Crystal	Symmetry	Case	Theory	Remark	Result	experiment
TaIrCoAl	P4mm	Hf_Ta center, 1 out of 8	TM	doubtful: it includes the strain energy of another functional's geometry	substitutional energy -0.22 eV	-
Sr2AuIn3	Cm	Tl_In center (site 3 of 3), 1 out of 12	GGA-PBEsol	-	density of electronic states g(E) within roughly 0.4 eV on either side of the Fermi level 0.473 states/eV per atom	-
Mg2AgGaS4	I-42m	-	DFT-LDA	-	mean atomic volume 21.2 A^3/atom	-
NdAgSn	P63mc	-	r²SCAN	-	density of electronic states g(E) within roughly 0.2 eV on either side of the Fermi level 1.905 states/eV per atom; near-E_F spin polarization 76.65 %; maximum spin magnetic moment on a single atom 3.036 Bohr magnetons	-
YPdTl	P31m	In substituting for Tl, 1 in 9	HSE	-	substitutional energy -0.48 eV	-
Ca2SiS4(001) surface	Fddd	11.2-Å-thick slab	HSE03	-	conduction band minimum below the vacuum level 3.04 eV	-
VNbO4	Pbcn	-	WC	doubtful: it includes the strain energy of another functional's geometry	formation energy per atom -2.68 eV/atom	-
MgRh2NiN	P4/mmm	neutral V_N center, 30-atom cell, chemical potentials of the pure elements	SOGGA11	doubtful: it includes the strain energy of another functional's geometry	defect formation energy -0.38 eV	-
Zr4Cu3	I4/mmm	-	MACE-MPA-0 (machine-learned potential)	-	elastic constant C44 58.61 GPa; Poisson's ratio (Hill) 0.329; longitudinal sound speed in the polycrystalline material 4.729 km s⁻¹; shear sound speed (polycrystalline) 2.388 km s⁻¹; θ_D from the mean sound velocity 301.9 K	-
HgF2(110) surface	Fm-3m	21.5-Å-thick slab	vdW-DF	-	E_vac − E_VBM 7.43 eV	-
RbKAuSb	Amm2	Sn substituting for Sb (10-fold site), 1 in 8	HSE	-	substitutional energy 1.39 eV	-
Ga2Al3As5	C2	neutral As_Al center (site 2 of 2), supercell size: 40 atoms	PBE0	-	calculated energy gap between occupied and unoccupied states 1.510 eV	-
Cd4ZnS4Se(11-20) surface	R3m	6.1-Å-thick slab	PET-MAD-S 1.6 (machine-learned potential)	-	surface formation energy 0.49 J m-2	-
Rh3GeBi2	Cmc21	(100) surface, 11.6 Å film	r²SCAN+SOC	-	calculated bandgap energy 0.00 eV	-
SnGe3(100) surface	C2	hydrogen-terminated film, 16.7 Å thick	HSE	-	calculated bandgap energy 0.88 eV	-
InAl2B2As5	Cm	Pb substituting for Al (site 2 of 2), 1 in 6	r²SCAN+SOC	-	substitutional energy 2.76 eV	-
CsSrF3	Pm-3m	Cl substituting for F, 1 in 21	r²SCAN+D4	doubtful: it includes the strain energy of another functional's geometry	substitutional energy 1.93 eV	-
stannite Cu2ZnGeS4	I-42m	Cd_Zn center, 1 out of 5	r²SCAN	-	unit cell dimension a 5.320 angstrom; c-axis length 10.61 angstrom; average nearest-neighbor distance at the 4-coordinate dopant site 2.524 angstrom; volume change per atom 1.359 %	-
CaSb	P-62m	neutral V_Ca center (site 2 of 2), supercell size: 36 atoms	r²SCAN	-	average outward displacement of the defect's nearest neighbors 0.029 angstrom; maximum atomic displacement in the host lattice 0.093 angstrom	-
Nb2PdAl3	P63/mmc	Hf substituting for Nb, 1 in 12	DFT-LDA	-	density of electronic states g(E) within roughly 0.4 eV on either side of the Fermi level 0.510 states/eV per atom	-
ZrNb2VN4	Imm2	-	r²SCAN	-	mean atomic volume 10.5 A^3/atom	-
HfAuAg(110) surface	P4/mmm	7.5-Å-thick slab	r²SCAN+SOC	-	density of electronic states g(E) within roughly 0.2 eV on either side of the Fermi level 0.547 states/eV per atom	-
KBa4Bi3O	I4/mcm	-	r²SCAN	-	unit cell dimension a 9.056 angstrom; c-axis length 16.86 angstrom	a = 8.967, c = 16.664 Å (293 K, diffraction)
RbAmCO5	P63/mmc	neutral V_C center, 48-atom cell, chemical potentials of the pure elements	GGA-PBEsol	doubtful	defect formation energy 5.78 eV	-
Sc3Ga5N8	I-4m2	-	r²SCAN	-	calculated bandgap energy 2.49 eV	-
Sc2Co3Si(10-10) surface	P63/mmc	8.6-Å-thick slab	HSE	-	density of electronic states g(E) within roughly 0.2 eV on either side of the Fermi level 0.310 states/eV per atom; near-E_F spin polarization 21.89 %; maximum spin magnetic moment on a single atom 1.826 Bohr magnetons	-
Ni3Zn3Ga	R-3m	Si_Ga center, 1 out of 4	HSE	-	substitutional energy -0.02 eV	-
SnGe3S2Se2	R3m	(11-20) surface, 9.8 Å film	HSEsol	-	conduction band minimum below the vacuum level 3.98 eV	-
K2AsPH2	P1	-	r²SCAN	doubtful: it includes the strain energy of another functional's geometry	alloy formation enthalpy from the P1 parent compounds KPH and KAsH 5.690 meV per atom	-
SnTiO3	P21/m	(010) surface, 5.6 Å film	PBEsol+U	-	conduction band minimum below the vacuum level 2.65 eV	-
TiNb4Mo5	P4/mmm	-	PET-OMAD-S (machine-learned potential)	without LO-TO splitting	ω_max(Γ) 268 1/cm	-
BaAl2Sn2	P4/nmm	-	PET-OMAD-S (machine-learned potential)	-	elastic constant C44 17.92 GPa; Poisson's ratio (Hill) 0.362; longitudinal sound speed in the polycrystalline material 3.482 km s⁻¹; shear sound speed (polycrystalline) 1.619 km s⁻¹; θ_D from the mean sound velocity 181.7 K	-